Simulation summary

## Ca3YNP2 [Immm], +0.75% uniaxial strain along [001]
r²SCAN results
volume: 22.4 Å³/atom

## tetragonal AgPtCuAl5 [P4mm, #99], uniaxial strain ∥ [001]: -0.75%
EAM (force field) results
remark: doubtful: it relaxed to a cell whose proportions differ from the given one's by over 8%
volume: 15.6 Å³/atom

## trigonal InGa5AsSb5 [P3m1, #156], uniaxial strain ∥ [0001]: +1.2%
AM05 results
volume: 28.9 Å³/atom

## monoclinic Mn4CuAgGa2 [Pm, #6]
HSE results
remark: doubtful: the run may have ended in a false, metastable or unconverged electronic or spin state
volume: 12.7 Å³/atom

## triclinic Ag2CdZn3Ga2S8 [P1, #1], at a pressure of 8 GPa
HSE results
volume: 19.5 Å³/atom

## Nb7C2N5 [Immm]
PET-OMAD-S (machine-learned potential) results
volume: 10.7 Å³/atom

## ZnS [P3m1], -0.8% biaxial strain in the (11-20) plane
PET-OMAD-S (machine-learned potential) results
volume: 19.0 Å³/atom
experiment: unstrained ZnS (10-layer polytype, P63mc): volume = 19.76 Å³/atom (diffraction)

## rhombohedral Ta4C3P [R-3m, #166]
r²SCAN results
volume: 12.3 Å³/atom

## cubic YAuZn4 [F-43m, #216]
MACE-MPA-0 (machine-learned potential) results
volume: 17.5 Å³/atom

## monoclinic TaPtTe4 [P2/m, #10]
r2SCAN+D3(BJ) results
volume: 27.5 Å³/atom

## WCr10 [C2/m], -0.5% biaxial strain in the (010) plane
PET-MAD-S 1.6 (machine-learned potential) results
volume: 11.9 Å³/atom

## trigonal Pb2Hg3SnS6 [P3m1, #156]
DFT-LDA results
volume: 21.8 Å³/atom

## monoclinic CuCrTe2 [Cm, #8]
MACE-MPA-0 (machine-learned potential) results
remark: not the ground state
volume: 24.3 Å³/atom

## monoclinic MnCuSi2 [P21, #4]
PET-OMat-S (machine-learned potential) results
volume: 11.8 Å³/atom

## In2SnSTe2 [P3m1]
MACE-MPA-0 (machine-learned potential) results
volume: 28.9 Å³/atom

## cubic cesium hexafluorostannate(IV) [Fm-3m, #225]
r²SCAN results
volume: 21.4 Å³/atom

## Fe4Co4PtNi [Amm2], at 5 GPa
PET-OMat-S (machine-learned potential) results
volume: 10.6 Å³/atom

## B2 RhFe [Pm-3m]
rSCAN results
volume: 13.4 Å³/atom
experiment: volume = 13.41 Å³/atom (diffraction)

## orthorhombic Ca2ZnO3 [Immm, #71]
rigid-ion Morse (force field) results
volume: 12.2 Å³/atom

## orthorhombic hafnium dioxide [Pbcn, #60], uniaxial strain ∥ [001]: -0.75%
MS-PBEl results
volume: 12.2 Å³/atom
experiment: unstrained HfO2 (P21/c): volume = 11.53 Å³/atom (diffraction)

## orthorhombic Ba3Si2Ge2 [Immm, #71]
DFT-LDA results
volume: 27.5 Å³/atom

## tetragonal BaSrZn2Cl8 [I-4, #82]
GGA-PBEsol results
volume: 25.9 Å³/atom

## monoclinic cuprous dichromate [C2/m, #12]
GGA-PBEsol results
volume: 12.5 Å³/atom

## tetragonal SnZn4Se5 [I4/mmm, #139], at a pressure of 5 GPa
PET-MAD-S 1.6 (machine-learned potential) results
volume: 19.3 Å³/atom

## Co2N [Pbcn]
HSE results
volume: 8.7 Å³/atom
experiment: Co2N (Pnnm): volume = 9.52 Å³/atom (diffraction)

## 8H-SiC [P63mc], -1.6% biaxial strain in the (11-20) plane
GGA-PBEsol results
volume: 10.1 Å³/atom
experiment: unstrained SiC (8-layer polytype, P63mc): volume = 10.34 Å³/atom (diffraction)

## hexagonal diiron silicide [P-62m, #189]
mBEEF results
volume: 11.4 Å³/atom

## tetragonal NaHgPS4 [I-4, #82]
AM05 results
volume: 27.1 Å³/atom

## layered hexagonal MgMoN2
DFT-LDA results
volume: 9.4 Å³/atom
experiment: volume = 9.68 Å³/atom (298 K, diffraction)

## Sr2Ca2SbBiO [I4mm]
GGA-PBEsol results
volume: 27.5 Å³/atom

## tetragonal Ti3Co2Cu2 [I4/mmm, #139], at a pressure of 3 GPa
GGA-PBEsol results
volume: 12.6 Å³/atom

## orthorhombic Ge2SnSiO8 [Pmmm, #47]
GGA-PBEsol results
volume: 9.8 Å³/atom